First-principles data

Calculations on ZnAl2O4 spinel (space group Fd-3m) with vdW-DF-cx (remark: without LO-TO splitting) yield an ω_max(Γ) of 754 cm^-1. In experiments on it, the highest zone-centre phonon is 758 cm⁻¹ (single crystal, Raman).
With RPBE, we obtain for WOCl4 (space group I4, No. 79) (remark: without LO-TO splitting) an ω_max(Γ) of 1001 cm^-1.
Calculations on zircon-type ScPO4 (space group I41/amd, No. 141) with RPBE (remark: without LO-TO splitting) yield an ω_max(Γ) of 1013 cm^-1.
With vdW-DF2, we obtain for orthorhombic PdSe2 (space group Pbca) (remark: without LO-TO splitting) an ω_max(Γ) of 226 cm^-1. Measurements on it find a highest zone-centre phonon of 271.5 cm⁻¹ (orthorhombic puckered pentagonal layered, 300 K, Raman).
With SCAN, we obtain for tetragonal KHF2 (remark: without LO-TO splitting) an ω_max(Γ) of 1280 cm^-1. When it is measured, the highest zone-centre phonon is 1450 cm⁻¹ (infrared absorption between 90 and 293 K).
Calculations on xenotime TmPO4 with DFT-LDA (remark: without LO-TO splitting) yield an ω_max(Γ) of 1076 cm^-1. Experiment gives TmPO4 (I41/amd) a highest zone-centre phonon of 1061 cm⁻¹ (295 K, micro-Raman).
Calculations on W2LuKO8 (space group C2/c, No. 15) with DFT-LDA (remark: without LO-TO splitting) yield an ω_max(Γ) of 935 cm^-1.
With BLYP, we obtain for scheelite-type MoPbO4 (remark: without LO-TO splitting) an ω_max(Γ) of 841 cm^-1. As measured, it has a highest zone-centre phonon of 876 cm⁻¹ (tetragonal wulfenite, powder, Raman spectroscopy).
With vdW-DF2, we obtain for IrNa2O3 (space group C2/m, No. 12) (remark: without LO-TO splitting) an ω_max(Γ) of 496 cm^-1.
With LAK, we obtain for pyrochlore Zr2Nd2O7 (remark: without LO-TO splitting) an ω_max(Γ) of 743 cm^-1.